Calculations on indium trifluoride (InF3) (space group Pm-3m) with PW91 yield an electron effective mass m* of 0.40 m_0.

Calculations on W3TaSi5 (tungsten tantalum silicide) (space group Cm) with rev-vdW-DF2 yield a ΔH_f of -0.23 eV/atom.

Calculations on Pb1 S1 Se1 Sn1 (space group R3m) with PET-OMAD-S (machine-learned potential) yield an average volume per atom of 26.0 Å^3/atom.

With PET-OMat-S (machine-learned potential), we obtain for Al1 As1 P1 Sc1 (space group Pmn21) a lowest zone-center optical phonon frequency (negative if imaginary) of 52.38 cm-1.

With HSE06@PBE, we obtain for cubic barium calcium tungsten oxide (in the Sr2CaWO6 lattice) a calculated lowest direct band-gap energy E_dir of 4.757 eV. In the lab, unstrained Ba2CaWO6 (I4/m) shows an optical gap of 3.6 eV (at room temperature, from the onset of optical absorption).

With r2SCAN, we obtain for Nb4TiN5 (space group I4/mmm) (-0.5% biaxial strain in the (100) plane) (remark: doubtful) a near-Fermi-level density of states (DOS, window half-width ≈ 0.2 eV) of 0.419 states/eV per atom.

With PBE+D3, we obtain for C2 Te1 Zn5 (space group P-62m) (biaxially strained by -1% in the (0001) plane) an energy difference ΔE with respect to the unstrained lattice of 1.810 meV per atom and a ⟨σ_∥⟩ (tension positive) of -1.752 GPa.

With PBEsol, we obtain for the Ta-W-Al compound Ta2WAl9 (space group Fmmm) a calculated electronic band gap of 0.00 eV.